At the PET-OMat-S (machine-learned potential) level, Mg6AuCu [P4/mmm] shows a volume of 19 Å³ per atom. At the LDA level, tetragonal NiO [#129] shows a volume of 10 Å³ per atom. Experimentally, NiO (Fm-3m) has a volume of 9.11 Å³/atom (diffraction). At the PBE+U level, NaMnP3O9 [P-6c2] shows a volume of 13 Å³ per atom. According to PBE, tetragonal ScAlN₂ [#123] has a volume of 10 Å³ per atom. At the PBE level, YScO3 [P63/mmc] shows a volume of 14 Å³ per atom. According to LDA, 4H-Si has a volume of 20 Å³ per atom. As measured, Si (Fd-3m) has a volume of 20.02 Å³/atom (300 K, diffraction). According to CHGNet 0.3.0 (machine-learned potential), orthorhombic PtNiSi₂ [#26] (biaxial ε_∥ = +1.6%, (010) plane) has a volume of 14 Å³ per atom. At the SevenNet-l3i5 (machine-learned potential) level, cubic SrTiO₃ shows a volume of 12 Å³ per atom. Experiment gives SrTiO3 (Pm-3m) a volume of 11.91 Å³/atom (diffraction). According to PBE+D3(BJ), kesterite Cu2ZnSnSe4 [I-4] has a volume of 24 Å³ per atom. Experiment gives Cu2ZnSnSe4 (I-42m) a volume of 22.93 Å³/atom (diffraction). According to PBEsol, NbP [P63/mmc] has a volume of 16 Å³ per atom. According to PET-OMat-S (machine-learned potential), hexagonal Fe₂Pb [#194] has a volume of 16 Å³ per atom. At the PBE level, half-Heusler MnNiSb [#216] shows a volume of 17 Å³ per atom. In the lab, MnNiSb (F-43m) shows a volume of 17.16 Å³/atom (diffraction). According to rev-vdW-DF2, TaMoS2Te2 [P3m1] has a volume of 22 Å³ per atom. At the MACE-MPA-0 (machine-learned potential) level, wurtzite GaSb shows a volume of 30 Å³ per atom. According to PBEsol, orthorhombic Ag₅PS₄ [#36] has a volume of 19 Å³ per atom. According to PET-OMat-S (machine-learned potential), tetragonal RuNiAl₂ [#123] (under uniaxial strain of +0.8% in the [001] direction) has a volume of 13 Å³ per atom.